Calculated properties

Compound, Symmetry, Case, Theory, off-diagonal share of the lattice thermal conductivity at room temperature in an MLIP-based BTE calculation [%], Four-phonon scattering rate normalized to the total rate for heat-carrying phonons at room temperature (BTE with MLP force constants) [%], "Λ at κ_cum/κL = 0.5 (MLP-based phonon BTE, 300 K) [nm]", "Lattice thermal conductivity κa at room temperature (Boltzmann transport, ML potential) [W/(m·K)]", "κph,b (300 K, MLIP + BTE) [W/(m·K)]", c-axis lattice thermal conductivity at room temperature from the Boltzmann transport equation with a machine-learned potential [W/(m·K)], experimental value
BaFe2N2, "C2/c, #15", temperature: 300, "Boltzmann equation in PET-OMat, on a structure that the potential relaxed and DFT didn't", 5.33, 10.1, 13.3, 3.43, 3.29, 2.81, -
LiAlSi3As2, "R3m, #160", temperature: 300, "Boltzmann equation in PET-MAD, on a structure that the potential relaxed and DFT didn't", 1.51, 7.4, 109.8, 32.41, 32.41, 8.05, -
LaSiAsO6, "P312, #149", temperature: 300, "Boltzmann equation in PET-MAD, on a structure that the potential relaxed and DFT didn't", 2.80, 3.0, 21.7, 11.97, 11.97, 8.19, -
InGa3N4, "P3m1, #156", temperature: 300, "Boltzmann equation in PET-MAD, on a structure that the potential relaxed and DFT didn't", 0.00, 5.0, 190.9, 96.20, 96.20, 58.11, "In0.25Ga0.75N (alloy, P63mc): thermal conductivity = 2.8 W/(m K) (film, 608 nm, 295 K, time-domain thermoreflectance)"
Be2TiSiN4, "I-42m, #121", "temperature: 300, grain: 20", "Boltzmann equation in PET-MAD, on a structure that the potential relaxed and DFT didn't", 0.44, 2.5, 82.2, 56.49, 56.49, 38.88, -
Tl2Pb2O3, "Pnna, #52", temperature: 300, "Boltzmann equation in PET-MAD, on a structure that the potential relaxed and DFT didn't", 30.98, 13.1, 9.5, 1.02, 0.61, 0.58, -
AlGePN4, "I212121, #24", temperature: 300, "Boltzmann equation in PET-MAD, on a structure that the potential relaxed and DFT didn't", 0.33, 1.3, 248.3, 60.75, 64.79, 67.33, -
FeAu2RhO4, "R-3m, #166", temperature: 300, "Boltzmann equation in PET-OMat, on a structure that the potential relaxed and DFT didn't", 0.50, 14.1, 72.1, 25.86, 25.86, 29.81, -
MgV2O6, "C2/m, #12", temperature: 300, "Boltzmann equation in PET-MAD, on a structure that the potential relaxed and DFT didn't", 12.51, 9.3, 4.7, 4.07, 6.14, 3.81, -
LaBe2SbO6, "R-3, #148", "temperature: 300, grain: 20", "Boltzmann equation in PET-MAD, on a structure that the potential relaxed and DFT didn't", 3.43, 5.3, 44.6, 8.07, 8.07, 6.63, -
InAs, "Pbca, #61", "temperature: 300, grain: 50", "Boltzmann equation in PET-MAD, on a structure that the potential relaxed and DFT didn't", 1.57, 12.8, 121.0, 6.65, 8.30, 6.55, "InAs (F-43m): thermal conductivity = 0.273 W/(cm K) (300 K, lattice part); InAs (zincblende, F-43m): thermal conductivity = 27 W/(m K) (298 K)"
LiAgCdSnSe4, "I-4, #82", temperature: 300, "Boltzmann equation in PET-MAD, on a structure that the potential relaxed and DFT didn't", 5.45, 26.0, 58.6, 1.41, 1.41, 1.49, -
CdZn3S4, I-42m, temperature: 300, "Boltzmann equation in PET-MAD, on a structure that the potential relaxed and DFT didn't", 0.96, 17.1, 231.4, 13.86, 13.86, 12.24, -
MgZn2O3, "Cmc21, #36", temperature: 300, "Boltzmann equation in PET-MAD, on a structure that the potential relaxed and DFT didn't", 0.82, 7.3, 98.4, 32.97, 19.02, 34.13, -
BaSrCe2As4, "Imma, #74", temperature: 300, "Boltzmann equation in PET-OMat, on a structure that the potential relaxed and DFT didn't", 4.07, 10.8, 32.3, 6.28, 5.50, 5.82, -
IrPTe, "Pbca, #61", temperature: 300, "Boltzmann equation in PET-MAD, on a structure that the potential relaxed and DFT didn't", 0.85, 6.5, 125.3, 30.33, 31.93, 19.92, -
CsCuO, "Cmcm, #63", temperature: 300, "Boltzmann equation in PET-MAD, on a structure that the potential relaxed and DFT didn't", 11.83, 19.3, 2.7, 0.72, 0.51, 1.90, -
La2BiTh2O3NTe, "Pm, #6", temperature: 300, "Boltzmann equation in PET-MAD, on a structure that the potential relaxed and DFT didn't", 5.00, 9.0, 30.8, 6.72, 9.54, 2.19, -
Cs5SiBiAs2, "P21/m, #11", temperature: 300, "Boltzmann equation in PET-MAD, on a structure that the potential relaxed and DFT didn't", 43.13, 22.2, 3.2, 0.16, 0.30, 0.19, -
Cs2HfO3, Cmcm, temperature: 300, "Boltzmann equation in PET-MAD, on a structure that the potential relaxed and DFT didn't", 13.00, 20.0, 3.3, 0.74, 0.81, 2.66, -
GdAsO4, "I41/amd, #141", temperature: 300, "Boltzmann equation in PET-OMat, on a structure that the potential relaxed and DFT didn't", 3.48, 6.2, 37.4, 6.73, 6.73, 10.24, -
CuGaSe2, "P-4m2, #115", temperature: 300, "Boltzmann equation in PET-MAD, on a structure that the potential relaxed and DFT didn't", 1.05, 15.2, 118.5, 7.83, 7.83, 6.87, -
ScAsO4, "I41/amd, #141", temperature: 300, "Boltzmann equation in PET-MAD, on a structure that the potential relaxed and DFT didn't", 4.74, 6.9, 25.6, 9.33, 9.33, 13.28, -
LiCaN, "P213, #198", temperature: 300, "Boltzmann equation in PET-MAD, on a structure that the potential relaxed and DFT didn't", 5.83, 3.0, 26.3, 6.13, 6.13, 6.13, -